When TiMo2 [I4/mmm] is calculated with DFT (PBEsol), the bulk modulus is 211 GPa.
When NbN (hexagonal epsilon-NbN, P63/mmc) is measured, the bulk modulus is 360 GPa (powder, synchrotron XRD in diamond-anvil cell). We ran PET-MAD-S 1.6 (machine-learned potential) on delta′-NbN and found that its bulk modulus is 238 GPa.
When NaNO3 (R-3c) is measured, the bulk modulus is 25.8 GPa (static compression). We ran PET-OMAD-S (machine-learned potential) on nitratine (NaNO3) [R-3c] and found that its bulk modulus is 28 GPa.
When Ti2ZrC3 [I4/mmm] is calculated with DFT (PBEsol), the bulk modulus is 247 GPa.
We ran revPBE on ordered Nb0.5Ta0.5 [Pm-3m] and found that its bulk modulus is 184 GPa.
When WNbGeSi3 [P4mm] is calculated with DFT (PBEsol), the bulk modulus is 198 GPa.
We ran PET-OMAD-S (machine-learned potential) on VPd2 [Immm] and found that its bulk modulus is 212 GPa.
Experiment gives CaS (oldhamite, Fm-3m) a bulk modulus of 56.7 GPa (XRD under pressure). When B1 CaS ((001) biaxial strain, ε = +2.4%) is calculated with DFT (PBEsol), the bulk modulus is 52 GPa.
We ran DFT (r2SCAN) on Zr2VN3 [P-3m1] (remark: doubtful) and found that its bulk modulus is 269 GPa.
As measured, GaSb (F-43m) has a bulk modulus of 56.3 GPa (zincblende). We ran DFT (PBEsol) on GaSb and found that its bulk modulus is 52 GPa.
We ran DFT (PBEsol) on La3ScAs4 [Pm-3m] and found that its bulk modulus is 73 GPa.
We ran DFT (PBEsol) on ScAu2 [I4/mmm] and found that its bulk modulus is 139 GPa.
In the lab, Be (P63/mmc) shows a bulk modulus of 115 GPa (polycrystal, grade I-701-H). We ran DFT (PBEsol) on Be [P63/mmc] and found that its bulk modulus is 125 GPa.
When ordered LiZnAs0.25P0.75 [P-43m] is calculated with PET-OMAD-S (machine-learned potential), the bulk modulus is 65 GPa.
As measured, unstrained SiO2 (stishovite, P42/mnm) has a bulk modulus of 300 GPa (isothermal). When stishovite (SiO2) [P42/mnm] (uniaxially strained by -1% along [100]) is calculated with DFT (PBEsol), the bulk modulus is 302 GPa.
When RbTlO2 [R-3m] is calculated with PET-OMAD-S (machine-learned potential), the bulk modulus is 79 GPa.
As measured, SrF2 (fluorite, Fm-3m) at ambient pressure has a bulk modulus of 70 GPa. When cubic SrF2 (pressure: 12 GPa) is calculated with DFT (PBEsol), the bulk modulus is 126 GPa.
When MoAlN2 [P3m1] is calculated with PET-OMat-S (machine-learned potential), the bulk modulus is 210 GPa.
When ordered Sc0.5In0.5N [R3m] (uniaxially strained by +0.75% along [11-20]) is calculated with DFT (PBEsol), the bulk modulus is 141 GPa.
We ran DFT (PBEsol) on LiPt2 [Fd-3m] and found that its bulk modulus is 155 GPa.
When ZrVC2 [R3m] is calculated with MACE-MPA-0 (machine-learned potential), the bulk modulus is 181 GPa.
Measurements on KHF2 (I4/mcm) at ambient pressure find a bulk modulus of 25.1 GPa (powder). When α-KHF2 [I4/mcm] (pressure: 4 GPa) is calculated with DFT (PBEsol), the bulk modulus is 50 GPa.
We ran DFT (PBEsol) on ordered AlP0.5Sb0.5 [P-4m2] (uniaxially strained by +1.5% along [001]) and found that its bulk modulus is 66 GPa.
Measurements on Au (Fm-3m) find a bulk modulus of 173.2 GPa (298 K, isothermal). We ran EAM (force field) on Au and found that its bulk modulus is 146 GPa.